Simulation summary

1. hexagonal Rb₄PBr (space group P6̄m2), on the lattice of Rb4PCl: PBE+D3(BJ) (remark: doubtful: the gap is so narrow that the bands may be crossed or inverted) computed band gap 0.08 eV
2. monoclinic Hf₂ZrTiN₄ (space group P2/m): PW91 computed band gap 0.00 eV
3. rhombohedral In₅P₄As (space group R3m), +2.25% shear strain between [0001] and [1-100]: HSE computed band gap 1.03 eV
4. monoclinic ZrSn₂SiO₈ (space group C2/m): HSE06@PBE computed band gap 3.92 eV
5. BaSe (space group Fm-3m), on the lattice of BaS: GW (G0W0@LDA) computed band gap 2.63 eV [measured: unstrained BaSe (NaCl type, Fm-3m): band gap 3.42 eV (single crystal, 2 K, indirect, X conduction band to Gamma valence band)]
6. orthorhombic TaSbO₅ (space group Cmmm), at 20 GPa: HSE computed band gap 2.64 eV
7. HfTi3O8 (space group C222): GGA-PBE computed band gap 2.38 eV
8. tetragonal AuI (space group P4₂/ncm), +3% biaxial strain in the (001) plane: SCAN computed band gap 1.66 eV
9. TiWRu3Ni3 (space group Pmm2): LDA computed band gap 0.00 eV
10. monoclinic SrAl₆HfO₁₂ (space group C2), -1.5% biaxial strain in the (001) plane: HSE06@PBE computed band gap 5.22 eV
11. monoclinic SiGe₇ (space group Cm), +1% biaxial strain in the (010) plane: GFN1-xTB (tight binding) computed band gap 0.00 eV
12. trigonal MgZn₅O₆ (space group P3m1): r²SCAN computed band gap 1.41 eV
13. trigonal YScInN₃ (space group P3̄m1), P-3m1 order with 0% unlike pairs: optB88-vdW computed band gap 0.59 eV
14. tetragonal Pb₂BiTaO₆ (space group I4/m): LDA computed band gap 1.17 eV
15. trigonal SnSSe (space group P3m1), +2.4% uniaxial strain along [1-100], other dimensions held: PBE0@PBE computed band gap 1.86 eV [measured: SnSSe (alloy, P-3m1): band gap 1.59 eV (nanostructure, diffuse reflectance)]
16. trigonal Hf₂ZrNb₃N₆ (space group P3m1), +2% biaxial strain in the (0001) plane, other dimensions held: WC computed band gap 0.00 eV
17. trigonal ScAlN₂ (space group P3m1): GGA-PBEsol computed band gap 3.08 eV
18. orthorhombic Pt₄Pd₂Si₃ (space group Amm2): r²SCAN computed band gap 0.00 eV
19. tetragonal Ba₂ZrSnO₆ (space group P4/mmm), -2% uniaxial strain along [110]: GGA-PBE computed band gap 3.48 eV [measured: unstrained BaZr0.5Sn0.5O3 (alloy, Pm-3m): band gap 4.2 eV (UV-vis diffuse reflectance at room temperature)]
20. cubic Mn (space group Fm3̄m): r²SCAN computed band gap 0.00 eV [measured: Mn (β, P4132): band gap 0 eV (metallic, no gap)]
21. tetragonal B₂AsSb (space group P4̄m2), +1% biaxial strain in the (001) plane: GW (G0W0@PBE) computed band gap 1.30 eV
22. rhombohedral LuSnPBr (space group R3m), +1.5% uniaxial strain along [0001], other dimensions held: rVV10 computed band gap 0.00 eV
23. orthorhombic Li₂SbNbO₆ (space group Amm2): r2SCAN0 computed band gap 4.20 eV
24. trigonal Hg₈S₃Se₃Te₂ (space group P3m1): PBE+D3 computed band gap 0.00 eV